Calculated properties

formula & space group & functional & E$_{form}$ [eV/atom] & measured \\
\hline
TaRu$_2$Sb & P4/mmm, #123 & PET-MAD-S 1.6 (machine-learned potential) & -0.1 & - \\
ordered In$_{0.75}$Ga$_{0.25}$Sb$_{0.25}$As$_{0.75}$ & P3m1, #156 & HSE06 hybrid DFT & -0.3 & - \\
ordered NaIn$_{0.5}$Al$_{0.5}$Se$_2$ & I-4, #82 & r2SCAN meta-GGA & -1.1 & - \\
Al$_5$N$_2$As$_3$ & R3m, #160 & PET-OMat-S (machine-learned potential) & -0.4 & - \\
RbAuC$_2$ & P4/mmm, #123 & PET-OMat-S (machine-learned potential) & 0.1 & - \\
Ti2N & R-3m & r2SCAN meta-GGA & -1.4 & Ti2N (P42/mnm): formation enthalpy -397.4 kJ/mol, or -1.373 eV/atom (handbook value quoted as experimental) \\
In2Al5As6Sb & R3m & MACE-MPA-0+D3(BJ) (machine-learned potential) & -0.3 & - \\
Pb2Se3S & Pm & HSE06 hybrid DFT & -0.3 & - \\